Simulation summary

formula, symmetry, case, theory, remark, volume per atom [Å^3/atom], experimental value
NiCo4Rh, P3m1, -, PET-OMat-S (machine-learned potential), -, 11.6, -
RbO4I, F-43m, -, GGA-PBE, -, 25.6, RbO4I (I41/a): volume 19.04 Å³/atom (diffraction)
NiCu3Ag2Si2, R3m, at 3 GPa, PET-OMAD-S (machine-learned potential), -, 12.6, -
ZrSi2O6, C222, -1% uniaxial strain along [010], rigid-ion Morse (force field), -, 17.7, -
AlScO3, R3c, +0.8% biaxial strain in the (0001) plane, rigid-ion Morse (force field), -, 10.1, "unstrained AlScO3 (Pnma): volume 9.30 Å³/atom (283 K, diffraction)"
HfSeS, P-3m1, -1.5% biaxial strain in the (0001) plane, PET-MAD-S 1.6+D3(BJ) (machine-learned potential), -, 23.1, -
AgTaO3, Cmcm, -, r2SCAN+rVV10, -, 16.9, AgTaO3 (R3c): volume 12.10 Å³/atom (diffraction)
Co3TaLi4O8, R-3m, -4.5% uniaxial strain along [0001], CHGNet 0.3.0+D3(BJ) (machine-learned potential), -, 8.9, -
HfTa4NbC6, P3m1, +1.2% uniaxial strain along [11-20], GGA-PBEsol, -, 11.2, -
L12 Pd3Fe, -, +0.8% biaxial strain in the (110) plane, GGA-PBEsol, -, 14.1, -
Ruddlesden–Popper V3Sr4O10, -, +0.5% biaxial strain in the (001) plane, GGA-PBE, -, 12.4, -
Sn2Ge3Si3, Cm, +1.2% uniaxial strain along [100], GGA-PBEsol, -, 24.5, -
MoWS2Se2, P3m1, -1.2% biaxial strain in the (0001) plane, GFN1-xTB (tight binding), doubtful: it relaxed to a cell whose proportions differ from the given one's by over 8%, 17.8, -
MoZr3N2, Imm2, -, LDA, -, 14.7, -
low quartz (SiO2), -, +1.5% biaxial strain in the (11-20) plane, PBE+D3(BJ), -, 12.7, "unstrained SiO2 (P3221): volume 12.58 Å³/atom (298 K, diffraction)"
Li3Mn6O13, C2/m, -, PBE+U, -, 11.2, -
VMn, Pm-3m, -, SevenNet-0 (machine-learned potential), -, 11.9, volume 12.19 Å³/atom (diffraction)
AlRuN2, R-3m, -, PET-MAD-S 1.6 (machine-learned potential), -, 9.0, -
GaAlN2, P3m1, -1% uniaxial strain along [1-100], optB86b-vdW, -, 11.0, -
BiCuSeO, P4/nmm, at 10 GPa, GGA-PBEsol, -, 15.4, -
Rb2PtH4, I4/mmm, -, GGA-PBE, -, 21.7, -
TaVC2, P-6, at 20 GPa, GGA-PBEsol, -, 9.7, -
MoW, Ama2, +2.4% uniaxial strain along [010], EAM (force field), -, 16.7, -
ZrNbGeO6, P3m1, -, MACE-MPA-0 (machine-learned potential), -, 11.7, -
NiFe2, C2/m, -1% biaxial strain in the (001) plane, MACE-MPA-0 (machine-learned potential), -, 11.5, -
SnAgAuPd, R-3m, at 5 GPa, PET-OMAD-S (machine-learned potential), -, 16.7, -
MnFeCo6, P4/mmm, +1.2% biaxial strain in the (100) plane, PET-OMat-S (machine-learned potential), -, 10.4, -
RuNi, Pm-3m, at 1.5 GPa, MACE-MPA-0 (machine-learned potential), -, 12.4, -
ZrNbSiGe, Pmm2, at 12 GPa, LDA, -, 15.6, -
NiCoMo2Si8, P2/m, at 12 GPa, SCAN, -, 13.3, -
cubic K3Sb, -, at 2 GPa, r²SCAN, -, 34.0, K3Sb (Fm-3m) at ambient pressure: volume 38.29 Å³/atom (diffraction)
FeOsBi2I2, P2/m, -1.5% biaxial strain in the (100) plane, GGA-PBEsol, -, 23.4, -